Computed values

Formula; Space group; System; Functional; Computed band-gap energy [eV]; expt.
Rb4CuPBr3; P-6m2; external pressure of 2 GPa; DFT-PBEsol; 0.00; -
β-tellurium(VI) oxide; -; -; GW (G0W0@PBE); 2.79; band gap 3.25 eV (VF3-type rhombohedral (phase I, beta-TeO3), powder)
InGaN2; P3m1; +2.4% uniaxial strain along [0001], other dimensions held; MS2; 0.16; In0.5Ga0.5N (alloy, wurtzite, P63mc): band gap 1.75 eV (film, 295 K, optical absorption)
Pb2HgSeTe2; I4mm; -; DFT-r2SCAN; 0.00; -
Li2NiCuO4; I-4m2; -; WC; 0.00; -
SnGeO4; P321; -; DFT-PBEsol; 2.24; -
In2S3 (diindium trisulfide); R-3; -; PW91; 0.70; In2S3 (β, I41/amd): band gap 2.0 eV (direct)
ZrNbTa2Si4; Pmmm; at 9 GPa; WC; 0.00; -